Computed values

We ran LDA (VWN) on TiNbMo6 in P4/mmm and found that its average DOS within approximately ±0.2 eV of the Fermi level is 0.619 states/eV per atom.
We ran PBEsol on CuAs<sub>3</sub>O<sub>8</sub> in C2/m and found that its wavenumber of the lowest-lying optical phonon at the Brillouin zone centre (negative if imaginary) is 28.28 cm⁻¹.
When TaCo<sub>4</sub>Au in F-43m (ISPIN = 1) is calculated with WC (remark: doubtful: it includes the strain energy of another functional's geometry), the energy relative to the ferromagnetically initialized state is 30.63 meV per Co atom.
We ran r2SCAN on RuCo<sub>2</sub>NiRhAl<sub>5</sub> in Amm2 and found that its volume per atom is 12.2 Å³ per atom.
We ran EAM (force field) on Co<sub>3</sub>Ni<sub>4</sub>Pd in P2/m and found that its bulk modulus is 172 GPa.
When cesium-I is calculated with PBEsol, the average DOS within approximately ±0.2 eV of the Fermi level is 1.286 states/eV per atom, the mean Fermi speed is 5.299 10⁵ m/s, the Voigt–Reuss–Hill shear modulus is 0.69 GPa, the Young's modulus E in the Hill approximation is 1.87 GPa, the C<sub>11</sub> is 2.35 GPa and the C<sub>12</sub> is 1.93 GPa. When it is measured, the shear modulus is 0.67 GPa (bcc, 298 K, annealed), the Young's modulus is 1.7 GPa (bcc, 300 K, annealed), the C11 is 2.47 GPa (bcc) and the C12 is 2.06 GPa (cubic, single crystal, 78 K).
We ran GW (G0W0@HSE06) on Zn2SnSe4 in I-4 and found that its computed bandgap is 2.21 eV.
We ran r2SCAN on Y<sub>3</sub>Hg<sub>2</sub>Al<sub>7</sub> in R-3m and found that its formation energy per atom is -0.43 eV/atom.
When silver aluminum oxide (AgAlO<sub>2</sub>) in P6<sub>3</sub>/mmc is calculated with LDA, the volume per atom is 10.7 Å³ per atom. When AgAlO2 (P63/mmc) is measured, the volume is 11.09 Å³/atom (diffraction).
We ran r2SCAN on Sr3PbH2 in Cmcm (on the lattice of Ca3PbH2) and found that its ⟨d<sub>NN</sub>⟩ is 2.448 Å and its average distance from the Sr site to its first coordination shell is 2.283 Å.
When SrBi2NbO6 in R3 is calculated with PBEsol, the reflectance (589 nm) is 17.96 %, the real part of the complex refractive index at 589 nm is 2.400, the extinction coefficient at 589 nm is 0.378, the real part of the complex refractive index at 193 nm is 1.661 and the extinction coefficient at 193 nm is 1.662.
When MnRh5Ag2 in I4/mmm is calculated with r2SCAN (remark: not the ground state), the formation energy per atom is 0.03 eV/atom.
We ran PET-OMat-S (machine-learned potential) on Pt<sub>5</sub>Cu in P4/mmm and found that its bulk modulus is 218 GPa.
We ran rVV10 on C20H8N2S4 in P21 (at 1.5 GPa) (remark: doubtful) and found that its reciprocal of the direction-averaged inverse hole effective mass is 6.604 mₑ.
When FeN<sub>3</sub>O<sub>3</sub>Br in P6<sub>3</sub>mc is calculated with HISS (remark: doubtful), the electron band mass is 6.76 mₑ.
We ran r2SCAN on Ca<sub>3</sub>In<sub>3</sub>Sn<sub>2</sub>VO<sub>14</sub> in P321 and found that its reflectance (589 nm) is 18.25 %, its real part of the complex refractive index at 193 nm is 1.737 and its extinction coefficient at 193 nm is 0.850.
We ran PBEsol on an isolated sheet of TiSn<sub>2</sub>Se<sub>6</sub> and found that its average DOS within approximately ±0.2 eV of the Fermi level is 0.244 states/eV per atom.
We ran MACE-MPA-0 (machine-learned potential) on Mg<sub>3</sub>Ru<sub>2</sub>In<sub>2</sub> in R-3m and found that its formation energy per atom is -0.09 eV/atom.
We ran r²SCAN+SOC on Ta<sub>3</sub>O<sub>8</sub> in Pmma (+0.75% axial strain in the [010] direction) and found that its average DOS within approximately ±0.4 eV of the Fermi level is 0.418 states/eV per atom.
When ordered Mg<sub>0.75</sub>Cd<sub>0.25</sub>O in Cmmm is calculated with PBEsol, the bulk modulus is 152 GPa.
We ran r2SCAN on Al<sub>3</sub>Te<sub>2</sub> in R-3m and found that its volume per atom is 24.3 Å³ per atom.
When C6H8O5 in P2/c (at 3 GPa) is calculated with r²SCAN+rVV10, the computed bandgap is 2.81 eV.
We ran PET-OMAD-S (machine-learned potential) on RbKHgSb in P63mc and found that its bulk modulus is 15 GPa.
When tetragonal rutile stannic oxide (+1.6% axial strain in the [110] direction) is calculated with PBEsol, the volume per atom is 12.3 Å³ per atom. Experiment gives unstrained SnO2 (P42/mnm) a volume of 11.92 Å³/atom (diffraction).